Computed values

Formula, Space group, System, measured, Theory, Volume [Å³ per atom]
zeta′-Au₅Sn, -, at 20 GPa, Au5Sn (R32) at ambient pressure: volume = 17.88 Å³/atom (diffraction), PET-OMAD-S (machine-learned potential), 16.0
orthorhombic Ta₃Pd, No. 65, -, -, DFT (LDA), 16.3
hexagonal WAs₂, No. 187, -, -, SCAN, 18.7
tetragonal SrCa₂Ga₃, No. 123, -, -, MS-B86bl, 26.8
orthorhombic TiNiGe, No. 62, -, -, vdW-DF2, 15.0
rhombohedral PrCrO₃, No. 167, -, PrCrO3 (Pm-3m): volume = 11.77 Å³/atom (diffraction), DFT-PBEsol, 11.2
monoclinic TeBr₃, No. 8, at 0.5 GPa, -, SCAN+rVV10, 32.6
tetragonal Sc₄NiCu₃, No. 123, -, -, TM, 16.4
cubic Ac₄SeS₃Cl₄, No. 215, -, -, DFT-r2SCAN, 29.9
trigonal K₂Mg₂Si₂O₇, No. 162, at 4.5 GPa, -, DFT-r2SCAN, 10.9
V5Si, Cmmm, at 4.5 GPa, -, PET-OMAD-S (machine-learned potential), 12.4
tetragonal MoPt, No. 123, -, -, DFT-PBEsol, 14.9
MgZnO2, P4/mmm, -1.5% uniaxial strain along [110], -, PET-MAD-S 1.6 (machine-learned potential), 9.5
orthorhombic Ca₂TiO₄, No. 55, -, -, DFT-r2SCAN, 12.1
rhombohedral In₇As₂Sb₅, No. 160, -1.5% uniaxial strain along [11-20], -, DFT-r2SCAN, 33.1
orthorhombic SrMg₂Ti₂O₇, No. 44, -, -, r2SCAN+rVV10, 11.0